{"formula": "ZrSi2", "sg": "Cmcm", "xc": "BLYP", "lattice constant a [Å]": 3.756, "lattice constant b [Å]": 15.310, "lattice constant c [Å]": 3.710, "experiment": "a = 3.697, b = 14.74, c = 3.666 Å (powder, Debye-Scherrer X-ray diffraction, on the paper's own axes)"}
{"formula": "B20 cobalt monosilicide", "xc": "r2SCAN+D4", "lattice constant a [Å]": 4.370, "experiment": "a = 4.447 Å (FeSi type (B20), X-ray diffraction)"}
{"formula": "orthorhombic iodine", "sg": "Cmce", "xc": "vdW-DF3-opt2", "lattice constant a [Å]": 7.259, "lattice constant b [Å]": 4.497, "lattice constant c [Å]": 9.665, "experiment": "a = 4.78, c = 9.77 Å (on the paper's own axes)"}
{"formula": "NdPO4", "sg": "P21/c", "xc": "BLYP", "lattice constant a [Å]": 6.536, "lattice constant b [Å]": 7.115, "lattice constant c [Å]": 8.283, "cell angle β [degrees]": 125.71, "experiment": "b = 6.956 Å (powder X-ray diffraction, on the paper's own axes)"}